SevenNet-l3i5 (machine-learned potential) gives Ti2SO3 (Amm2) (remark: doubtful: the cell and its end members may not have kept one structure) a mixing energy relative to TiO₂ and TiS₂ in the P42/mnm structure of 94.03 meV atom⁻¹.
hybrid DFT (HSE06) gives an isolated sheet of TiSnSe₄ (remark: doubtful: this k-mesh is coarse for a metal) a vacuum work function of 5.92 eV.
SCAN predicts that Ti₇CrCN₃ (C2) (remark: doubtful: it includes the strain energy of another functional's geometry) has a formation energy of -1.15 eV atom⁻¹.
DFT (r2SCAN) predicts that Ti₂CN (R3̄m) has a formation energy of -1.54 eV atom⁻¹.
DFT (PBEsol) gives neutral Cu at an interstitial site in Ge₂Si (I4̄m2) (Si-rich environment, 30 atoms per supercell) (remark: doubtful: it includes the strain energy of another functional's geometry) a formation energy E_f of 1.33 eV.
DFT (r2SCAN) gives the HfN (101̄0) surface (P6₃/mmc) (10.9-Å-thick slab) (remark: doubtful: it includes the strain energy of another functional's geometry) a surface energy γ of 2.29 J m⁻².
DFT (PBEsol) predicts that the (10-10) surface of 4H-SiC (P63mc) (10.7 Å film, hydrogen-capped) has a centre-to-centre vertical distance between the film's highest and lowest atoms other than hydrogen of 9.740 Å and a d_min (non-H atoms only) of 1.874 Å.
PBE+D3(BJ) predicts that MoTe₄Br (P1̄) has a lattice parameter a of 6.793 Å, a b of 7.682 Å, a lattice parameter c of 7.688 Å, a density of 6.585 g/cc, a mean nearest-neighbour (NN) spacing of 2.760 Å and an average interlayer spacing of 6.354 Å.
DFT (r2SCAN) predicts that the (010) face of alumotantite (AlTaO₄) (11.3-Å-thick slab) has a valence band maximum below the vacuum level of 7.37 eV.
DFT-LDA predicts that the 4H-Ge (0001) surface (film thickness: 6.6 Å, termination: H) has an electron affinity (EA) of 4.14 eV.
HSE06@PBE predicts that wolframite-type ZnWO₄ has a calculated minimum direct energy gap of 4.751 eV.
PET-OMat-S (machine-learned potential) predicts that the MgGaN (100) surface (P4/nmm) (6.3-Å-thick slab) has a surface energy γ of 1.08 J m⁻².
AM05 predicts that the Co₂GeSi (001) surface (P2₁) (9.0-Å-thick slab) has a vacuum work function of 4.34 eV.
DFT-LDA predicts that an isolated sheet of NbW₃Te₂S₂Se₄ has an electronic DOS in a window of about ±0.4 eV centered on the Fermi energy of 0.491 states/eV per atom.
DFT (PBEsol) predicts that rhombohedral FeF₃ (R3̄c) (remark: not the ground state) has a maximum local spin moment of 4.214 Bohr magnetons. In the lab, it shows an ordered moment of 4.45 μB (rhombohedral, for Fe, neutron diffraction).
DFT (PBEsol) predicts that the (11-20) surface of TaP (P-6m2) (8.3 Å film) has a surface energy γ of 2.95 J m⁻².
DFT (r2SCAN) predicts that Si on the Sb site (site 1 of 6) in TaNb₅Sb₆ (Cm) (Si doping level: 16.7%) has a lattice parameter a of 12.75 Å, a b of 3.639 Å, a lattice parameter c of 11.08 Å, an average nearest-neighbor distance at the 6-coordinate dopant site of 2.614 Å and a change in cell volume per atom of -3.471 %.
PBE+D3(BJ) gives Sn₃Hf₃S₆Te₄Se₂ (P3) an electronic DOS in a window of about ±0.4 eV centered on the Fermi energy of 0.192 states/eV per atom and a mixing energy relative to SnHfS₂Se₂ and SnHfS₂Te₂ in the P3m1 structure of 3.947 meV atom⁻¹.
DFT (PBEsol) predicts that the TaNbO₅ (010) surface (Cm) (7.7-Å-thick slab) (remark: doubtful: it includes the strain energy of another functional's geometry) has a surface energy γ of 0.79 J m⁻².
DFT (PBEsol) gives Th2S3-type Ti2O3 (Pnma) a lattice parameter a of 7.783 Å, a b of 2.820 Å, a lattice parameter c of 8.082 Å, a density of 5.381 g/cc, a mean nearest-neighbour (NN) spacing of 2.033 Å and a closest atom–atom distance of 1.988 Å. As measured, it has a = 7.824, b = 2.85, c = 8.121 Å (powder, synchrotron X-ray diffraction, on the paper's own axes). As measured, Ti2O3 (hexagonal, R-3c) has a density of 4.6 g/cm³ (theoretical density).
r2SCAN+rVV10 predicts that the (001) surface of LaMnSi2 (Cmcm) (8.0 Å film) has an electronic DOS in a window of about ±0.2 eV centered on the Fermi energy of 0.536 states/eV per atom, a degree of spin polarisation around E_F of -4.25 % and a maximum local spin moment of 3.367 Bohr magnetons.
SevenNet-l3i5+D3(BJ) (machine-learned potential) gives BaSrHf2O6 (P4/mmm) a volume of 14.3 A^3/atom.
DFT (PBEsol) gives As on the Se site in pyrite-type ZnSe₂ (substituted fraction x = 1/16) a lattice parameter a of 6.227 Å, an average nearest-neighbor distance at the 4-coordinate dopant site of 2.487 Å and a change in cell volume per atom of -0.307 %.
PW91 predicts that the (001) face of keatite (SiO₂) (4.6-Å-thick slab) has an electron affinity (EA) of 4.45 eV. Measurements on SiO2 (amorphous) find an electron affinity of 0.9 eV (300 K, approximate).